Zn5Cd2Te7 [R3m] by GGA-PBEsol -> volume 29.6 Å³/atom
MoNb4Ta [Cmmm] by r²SCAN -> volume 17.5 Å³/atom
GaNaAs [C2/m] by GGA-PBEsol -> volume 23.0 Å³/atom
CrB-type VB, -2.4% strain applied along the [010] axis by PET-OMAD-S (machine-learned potential) -> volume 8.7 Å³/atom [measured: unstrained VB (Cmcm): volume 9.16 Å³/atom (295 K, diffraction)]